Simulation summary

Formula  Symmetry  Case  experiment  Method  Remark  Result
tetragonal PbSnS2  #123  at the lattice parameters of PbSnSe2  -  DFT-LDA  doubtful  elastic stiffness c44 23.35 GPa; VRH Poisson's ratio 0.204; longitudinal sound velocity v_l (polycrystalline) 3.664 km s⁻¹; polycrystalline shear wave velocity 2.235 km s⁻¹; Debye temperature derived from elastic moduli 246.8 K
wurtzite AlN  #186  at the lattice parameters of GaN  unstrained AlN (P63mc): Poisson's ratio 0.25 (ceramic, 298 K), longitudinal speed of sound 11 km/s, transverse speed of sound 6.27 km/s (ceramic, density 3.23 g/cm3); unstrained AlN (wurtzite, P63mc): C44 120 GPa (300 K), Debye temperature 1150 K  PET-MAD-S 1.6+D3(BJ) (machine-learned potential)  -  elastic stiffness c44 108.6 GPa; VRH Poisson's ratio 0.170; longitudinal sound velocity v_l (polycrystalline) 10.05 km s⁻¹; polycrystalline shear wave velocity 6.337 km s⁻¹; Debye temperature derived from elastic moduli 926.1 K
trigonal Cd2HgS2Te  #156  -  -  GGA-PBEsol  -  elastic stiffness c44 12.60 GPa; VRH Poisson's ratio 0.372; longitudinal sound velocity v_l (polycrystalline) 3.424 km s⁻¹; polycrystalline shear wave velocity 1.545 km s⁻¹; Debye temperature derived from elastic moduli 171.4 K
cubic ZrSi  #225  -  -  PW91  -  elastic stiffness c44 23.17 GPa
rhombohedral Al2TeSe  #160  -  -  PET-MAD-S 1.6+D3(BJ) (machine-learned potential)  -  elastic stiffness c44 8.60 GPa
Cs2PbGeCl6  P4/mmm  -  -  PET-OMat-S (machine-learned potential)  -  elastic stiffness c44 6.78 GPa
chalcopyrite CdSnAs2  -  -  transverse speed of sound 2.06 km/s, Debye temperature 223 K (from elastic constants)  r2SCAN+D3(BJ)  -  elastic stiffness c44 35.29 GPa; VRH Poisson's ratio 0.308; longitudinal sound velocity v_l (polycrystalline) 4.045 km s⁻¹; polycrystalline shear wave velocity 2.130 km s⁻¹; Debye temperature derived from elastic moduli 233.7 K
rhombohedral K2Ba3Sr3  #160  -  -  SevenNet-0 (machine-learned potential)  -  elastic stiffness c44 4.66 GPa
CsSnCl3  Pm-3m  on the lattice of CsGeCl3  -  RPBE  -  elastic stiffness c44 6.47 GPa; VRH Poisson's ratio 0.342
InGaAlP3  P3m1  -  -  GFN1-xTB (tight binding)  -  elastic stiffness c44 29.09 GPa; VRH Poisson's ratio 0.298; Vickers hardness (empirical model) 4.972 GPa; longitudinal sound velocity v_l (polycrystalline) 5.619 km s⁻¹; polycrystalline shear wave velocity 3.012 km s⁻¹; Debye temperature derived from elastic moduli 351.0 K
Hf3Si3N8  R3  -  -  PET-MAD-S 1.6 (machine-learned potential)  -  elastic stiffness c44 77.48 GPa; VRH Poisson's ratio 0.276; longitudinal sound velocity v_l (polycrystalline) 5.904 km s⁻¹; polycrystalline shear wave velocity 3.284 km s⁻¹; Debye temperature derived from elastic moduli 481.2 K
body-centered cubic Nb  -  -  C44 28.7 GPa (single crystal, 300 K), Poisson's ratio 0.399 (bcc), longitudinal speed of sound 4.92 km/s (polycrystal, 293 K), transverse speed of sound 2.1 km/s (polycrystal, 293 K), Debye temperature 275 K (compiled low-temperature limit)  DFT-LDA  -  elastic stiffness c44 14.90 GPa; VRH Poisson's ratio 0.432; longitudinal sound velocity v_l (polycrystalline) 5.124 km s⁻¹; polycrystalline shear wave velocity 1.769 km s⁻¹; Debye temperature derived from elastic moduli 232.0 K